Computed values

- InSn (space group P6$_3$/mmc, #194): DFT (LDA) electronic density of states near the Fermi level (within about 0.2 eV) 0.493 states/eV per atom, mean magnitude of the group velocity on the Fermi surface 10.51 10⁵ m/s
- Hf2Zr3C5 (space group R-3m): r2SCAN+rVV10 electronic density of states near the Fermi level (within about 0.2 eV) 0.128 states/eV per atom
- Pt (space group Fm-3m): rSCAN electronic density of states near the Fermi level (within about 0.2 eV) 1.768 states/eV per atom, mean magnitude of the group velocity on the Fermi surface 4.188 10⁵ m/s
- Ni4MnCu3 (space group I4/mmm), +1.5% biaxial strain in the (001) plane, other dimensions held: DFT-PBE (remark: doubtful) electronic density of states near the Fermi level (within about 0.2 eV) 0.960 states/eV per atom, spin polarization P close to the Fermi level -33.77 %
- NbV$_2$In (space group Ama2, #40), +1.5% biaxial strain parallel to (001), zero out-of-plane strain: DFT-PBEsol electronic density of states near the Fermi level (within about 0.2 eV) 1.377 states/eV per atom
- TiNbO$_4$ (space group P$\bar{4}$m2, #115), under 6 GPa: optB88-vdW electronic density of states near the Fermi level (within about 0.2 eV) 0.717 states/eV per atom, spin polarization P close to the Fermi level 84.04 %, largest local magnetic moment (spin contribution) 0.473 μB
- Zr$_2$N (space group P4$_2$/mnm, #136): DFT-r2SCAN electronic density of states near the Fermi level (within about 0.2 eV) 0.446 states/eV per atom
- ordered W$_{0.5}$Mo$_{0.5}$GeSi (space group C2/m, #12), -1.5% (010) biaxial strain: DFT-PBEsol electronic density of states near the Fermi level (within about 0.2 eV) 0.123 states/eV per atom, energy difference ΔE with respect to the unstrained lattice 9.623 meV per atom, average in-plane normal stress (+ tensile, − compressive) -7.420 GPa
- NiFe (space group R$\bar{3}$m, #166), +0.5% (0001) biaxial strain: DFT-PBE electronic density of states near the Fermi level (within about 0.2 eV) 0.892 states/eV per atom, mean magnitude of the group velocity on the Fermi surface 3.462 10⁵ m/s, spin polarization P close to the Fermi level -50.61 %, largest local magnetic moment (spin contribution) 2.453 μB; vs expt.: unstrained Fe0.5Ni0.5 (alloy, Fm-3m): ordered moment 2.6 μB (for Fe, neutron diffraction and magnetometry)
- HfTiCoSi$_2$ (space group I$\bar{4}$m2, #119): SCAN electronic density of states near the Fermi level (within about 0.2 eV) 0.515 states/eV per atom, spin polarization P close to the Fermi level 52.19 %, largest local magnetic moment (spin contribution) 1.227 μB
- MnP-type PtGe, +2% [010] uniaxial strain: r2SCAN+rVV10 electronic density of states near the Fermi level (within about 0.2 eV) 0.259 states/eV per atom
- Ru (space group Fm-3m): PBE+SOC electronic density of states near the Fermi level (within about 0.2 eV) 1.111 states/eV per atom, mean magnitude of the group velocity on the Fermi surface 6.583 10⁵ m/s
- Mn$_6$Ga$_2$CN (space group P4/mmm, #123), uniaxially strained by -2.25% along [001], zero transverse strain: DFT-PBE electronic density of states near the Fermi level (within about 0.2 eV) 0.736 states/eV per atom, spin polarization P close to the Fermi level -38.32 %, largest local magnetic moment (spin contribution) 1.290 μB, energy difference ΔE with respect to the unstrained lattice 8.298 meV per atom, uniaxial stress σ (positive in tension) -11.32 GPa
- MoSiC2 (space group P3m1): DFT (LDA) electronic density of states near the Fermi level (within about 0.2 eV) 0.418 states/eV per atom
- B20 MnSi, -0.75% (001) biaxial strain: DFT-PBEsol electronic density of states near the Fermi level (within about 0.2 eV) 0.704 states/eV per atom, spin polarization P close to the Fermi level -31.05 %, largest local magnetic moment (spin contribution) 0.870 μB, energy difference ΔE with respect to the unstrained lattice 1.853 meV per atom, average in-plane normal stress (+ tensile, − compressive) -3.611 GPa; vs expt.: unstrained MnSi (B20, P213): ordered moment 0.4 μB (for Mn, approximate, low-temperature helical phase)
- CdFeO$_2$ (space group P4/mmm, #123), under 4.5 GPa: DFT-PBEsol electronic density of states near the Fermi level (within about 0.2 eV) 0.505 states/eV per atom, mean magnitude of the group velocity on the Fermi surface 3.628 10⁵ m/s, spin polarization P close to the Fermi level -61.98 %, largest local magnetic moment (spin contribution) 2.819 μB
- NaCl-type SnP: DFT (LDA) electronic density of states near the Fermi level (within about 0.2 eV) 0.298 states/eV per atom, mean magnitude of the group velocity on the Fermi surface 14.77 10⁵ m/s
- Ti3VB4 (space group Pm), +3% biaxial strain in the (001) plane, other dimensions held: DFT-r2SCAN electronic density of states near the Fermi level (within about 0.2 eV) 0.505 states/eV per atom
- Ni$_3$Au$_2$Cd$_3$ (space group Pmmm, #47), -0.8% (001) biaxial strain: DFT-PBE electronic density of states near the Fermi level (within about 0.2 eV) 0.422 states/eV per atom, energy difference ΔE with respect to the unstrained lattice 0.983 meV per atom, average in-plane normal stress (+ tensile, − compressive) -1.147 GPa
- Ti$_2$ZrMoSi$_4$ (space group Pm, #6), +3.6% [100] uniaxial strain: DFT-PBE electronic density of states near the Fermi level (within about 0.2 eV) 0.548 states/eV per atom, energy difference ΔE with respect to the unstrained lattice 14.34 meV per atom, uniaxial stress σ (positive in tension) 8.123 GPa
- Mn3Ge (space group Pm-3m): DFT-PBE electronic density of states near the Fermi level (within about 0.2 eV) 1.159 states/eV per atom, mean magnitude of the group velocity on the Fermi surface 1.864 10⁵ m/s, spin polarization P close to the Fermi level 48.40 %, largest local magnetic moment (spin contribution) 1.779 μB, polarization-averaged intraband plasma energy 3.494 eV, ⟨ρλ⟩ (orientational average) 9.876 10⁻¹⁶ Ω m²; vs expt.: ordered moment 0.87 μB (powder, for Mn, saturation magnetisation per Mn)
- Ta2W2CN (space group P2/m), -0.75% uniaxial strain along [100]: DFT-PBEsol electronic density of states near the Fermi level (within about 0.2 eV) 0.427 states/eV per atom, energy difference ΔE with respect to the unstrained lattice 0.709 meV per atom, uniaxial stress σ (positive in tension) -2.451 GPa
- CaAl$_2$Ge$_2$ (space group P$\bar{3}$m1, #164): WC electronic density of states near the Fermi level (within about 0.2 eV) 0.119 states/eV per atom
- DyZn (space group Pm-3m): DFT-PBE electronic density of states near the Fermi level (within about 0.2 eV) 4.832 states/eV per atom, mean magnitude of the group velocity on the Fermi surface 0.823 10⁵ m/s, spin polarization P close to the Fermi level -79.67 %, largest local magnetic moment (spin contribution) 4.553 μB
- Li$_2$InPb (space group P6$_3$/mmc, #194): DFT-r2SCAN electronic density of states near the Fermi level (within about 0.2 eV) 0.419 states/eV per atom
- GeSi4C (space group Cm): MS2 electronic density of states near the Fermi level (within about 0.2 eV) 0.047 states/eV per atom
- ordered ZrSi$_{1.5}$Ge$_{1.5}$C (space group R3m, #160): DFT (LDA) electronic density of states near the Fermi level (within about 0.2 eV) 0.616 states/eV per atom
- TaW$_6$Mo (space group P2/m, #10), -1% (001) biaxial strain: WC electronic density of states near the Fermi level (within about 0.2 eV) 0.423 states/eV per atom
- ordered Si$_{0.5}$Ge$_{0.25}$Sn$_{0.25}$ (space group P3m1, #156), +1.6% (11$\bar{2}$0) biaxial strain: rSCAN electronic density of states near the Fermi level (within about 0.2 eV) 0.181 states/eV per atom
- Mo$_3$Al (space group Fm$\bar{3}$m, #225): LAK electronic density of states near the Fermi level (within about 0.2 eV) 0.830 states/eV per atom, mean magnitude of the group velocity on the Fermi surface 4.236 10⁵ m/s
- Ru$_2$Co$_3$Ni$_3$ (space group P$\bar{4}$m2, #115), fixed Fe$_2$Co$_3$Ni$_3$ cell: MS2 electronic density of states near the Fermi level (within about 0.2 eV) 0.981 states/eV per atom, spin polarization P close to the Fermi level 7.82 %, largest local magnetic moment (spin contribution) 1.684 μB
- CoAuCu$_2$Sn$_4$ (space group P2/m, #10), -3% (001) biaxial strain: SCAN electronic density of states near the Fermi level (within about 0.2 eV) 0.445 states/eV per atom